First-principles data

| compound | space group | functional | magnetic moment per atom [μB/atom] | measured |
|---|---|---|---|---|
| YCoGa2 | Pnma | DFT-r2SCAN | 0.00 | - |
| HfNi2Ir | P4/mmm | DFT-r2SCAN | 0.13 | - |
| CrIr3 | Pmmn | DFT-r2SCAN | 0.00 | - |
| ordered spinel Li2NiGe3O8 | - | r2SCAN+U | 0.14 | - |
| PuHI2 | R3m | r2SCAN+rVV10 | 0.00 | - |
| Co3NiP2 | Pmc21 | DFT-r2SCAN | 0.00 | - |
| Sr8InBi5 | I-4 | r2SCAN+rVV10 | 0.14 | - |
| Rb2K3RuO6 | C2/m | DFT-r2SCAN | 0.00 | - |
| CsNi(CN)2Cl | I4/mmm | DFT-r2SCAN | 0.00 | - |
| Ni3Cu | R-3m | DFT-r2SCAN | 0.40 | - |
| SrNiPt | P-6m2 | DFT-r2SCAN | 0.00 | - |
| Sr2NpPuN4 | P2/m | DFT-r2SCAN | 0.88 | - |
| Hf3Mn8In | P3m1 | DFT-r2SCAN | 0.00 | - |
| CeWO4Br | Pc | r2SCAN+U | 0.14 | - |
| Ca2CrWO6 | P-1 | r2SCAN+U | 0.00 | - |
| La2MnFeO6 | P-1 | r2SCAN+U | 0.70 | - |
| MnAu3Zn2 | P4/mmm | DFT-r2SCAN | 0.73 | - |
| CeSn3 | Pm-3m | DFT-r2SCAN | 0.26 | - |
| MnCoGa2 | I4/mmm | DFT-r2SCAN | 0.00 | MnCoGa2 (Fm-3m): saturation moment per atom = 0.335 μB (5 K, magnetometry) |
| La12ScSn3 | P4/mmm | DFT-r2SCAN | 0.00 | - |
| Rb4Np3PuS8 | R-3m | r2SCAN+rVV10 | 0.56 | - |
| Mn2Co2IrPtGa2 | P-4m2 | DFT-r2SCAN | 1.19 | - |
| MgCdMnF6 | P-31c | r2SCAN+U | 0.00 | - |
| Hf2V3Fe | P63/mmc | DFT-r2SCAN | 0.00 | - |
| CsTlRhCl6 | P312 | r2SCAN+rVV10 | 0.00 | - |
| Rb2HgPuO6 | C2/m | DFT-r2SCAN | 0.20 | - |
| Ra2LaMoO6 | C2/m | r2SCAN+U | 0.00 | - |
| RbInPaCl6 | P-31c | r2SCAN+rVV10 | 0.11 | - |
| NiCu | Cm | DFT-r2SCAN | 0.00 | - |
| RbCdFeBr5 | C2/c | r2SCAN+U+rVV10 | 0.00 | - |
| K4RhO5 | I4 | DFT-r2SCAN | 0.00 | - |
| CsCo2PdCl8 | R-3 | r2SCAN+U+rVV10 | 0.42 | - |